First-principles data

Crystal & Space group & System & measured & Theory & Remark & Volume [Å³ per atom] \\
\hline
GeBr4 & C2/c & - & GeBr4 (P21/c): volume = 34.68 Å³/atom (93 K, diffraction) & PET-MAD-S 1.6+D3(BJ) (machine-learned potential) & - & 34 \\
C$_2$H$_7$N$_3$O$_2$ & P-1, no. 2 & at 4 GPa & C2H7N3O2 (P-1) at ambient pressure: volume = 7.98 Å³/atom (293 K, diffraction) & HSE06+D3(BJ) & - & 7 \\
Co$_2$Ge$_2$La & I4/mmm, no. 139 & - & - & PET-OMat-S (machine-learned potential) & - & 17 \\
CuGaSi2O6 & R3 & at 10 GPa & - & PET-OMat-S (machine-learned potential) & - & 9 \\
F$_6$PdSr & R-3, no. 148 & - & - & SevenNet-l3i5 (machine-learned potential) & - & 16 \\
AlMg$_2$NaS$_3$Se & Cm, no. 8 & (010) biaxial strain, ε = +1% & - & HSE06 & - & 24 \\
AlMg$_2$ & C2/c, no. 15 & - & - & SevenNet-l3i5 (machine-learned potential) & - & 20 \\
O$_8$PbSn$_3$ & Pm, no. 6 & (001) biaxial strain, ε = +1% & - & MACE-MPA-0 (machine-learned potential) & - & 13 \\
ordered Si$_{0.75}$Ge$_{0.25}$O$_2$ & I-42m, no. 121 & - & - & r2SCAN+D3(BJ) & - & 11 \\
AlB$_4$NSb$_4$ & R3m, no. 160 & at 5 GPa & - & PBEsol & doubtful: it relaxed to a cell whose proportions differ from the given one's by over 8% & 16 \\
S$_3$Se$_3$TiZr$_2$ & R3, no. 146 & -0.5% [11-20] uniaxial strain & - & PET-MAD-S 1.6+D3(BJ) (machine-learned potential) & - & 23 \\
S$_7$Sn$_3$TeZr & P3m1, no. 156 & +1.6% [1-100] uniaxial strain & - & r2SCAN+rVV10 & - & 24 \\
Ir$_3$TiY$_2$ & P4/mmm, no. 123 & - & - & r2SCAN & - & 18 \\
211 MAX phase AlCNb$_2$ & - & - & - & r2SCAN & - & 15 \\
Cu$_3$Pt$_3$Rh$_2$ & C222, no. 21 & - & - & r2SCAN+SOC & - & 14 \\
EuIO & P4/nmm, no. 129 & - & volume = 24.41 Å³/atom (diffraction) & rev-vdW-DF2 & - & 24 \\
Tl3AsS3 & R3m & - & volume = 26.41 Å³/atom (diffraction) & SevenNet-0 (machine-learned potential) & doubtful: it relaxed to a cell whose proportions differ from the given one's by over 8% & 29 \\
PdTe & Fm-3m & +1.5% biaxial strain in the (001) plane & unstrained PdTe (P63/mmc): volume = 21.17 Å³/atom (diffraction) & PBEsol & - & 21 \\
Nb3W3Mo2 & Cmm2 & +2% uniaxial strain along [100] & - & PBEsol & - & 16 \\
Ag$_5$AsSc & P4/mmm, no. 123 & (001) biaxial strain, ε = +2% & - & PBEsol & - & 19 \\
Mn$_3$Sn & Fm-3m, no. 225 & -4.5% [001] uniaxial strain & unstrained Mn3Sn (P63/mmc): volume = 15.77 Å³/atom (diffraction) & r2SCAN+rVV10 & not the ground state; doubtful & 16 \\
NbS$_6$Sn$_2$ & C2/m, no. 12 & - & - & r2SCAN+D3(BJ) & - & 22 \\
CaIn$_4$Nb$_2$ & I4/mmm, no. 139 & - & - & HISS & - & 22 \\
GaLaY$_3$Zn$_3$ & R3m, no. 160 & ordered R3m structure with 50% unlike-atom pairs & - & SevenNet-0 (machine-learned potential) & - & 24 \\
NiSc$_3$ & Cmcm, no. 63 & - & - & PBEsol & - & 20 \\
Al$_3$O$_{14}$SbSi$_2$Sr$_3$ & P321, no. 150 & - & - & r2SCAN & - & 13 \\
IrPdPtSi$_3$ & P4mm, no. 99 & at 20 GPa & - & r2SCAN & - & 13 \\
CdMgZr & P4/nmm, no. 129 & - & - & HSE06 & - & 22 \\
BaSr2MgTe4 & Imma & - & - & HSE06 & - & 36 \\
C$_{30}$H$_{20}$ & P-1, no. 2 & at 2 GPa & - & r2SCAN+D3(BJ) & doubtful: the cell isn't fully relaxed & 9 \\
FeIr2Al3 & P4/mmm & - & - & PBEsol & - & 13 \\
Sb$_2$Te$_3$ & R-3c, no. 167 & +2% [1-100] uniaxial strain & unstrained Sb2Te3 (R-3m): volume = 31.97 Å³/atom (302 K, diffraction) & SCAN & - & 36 \\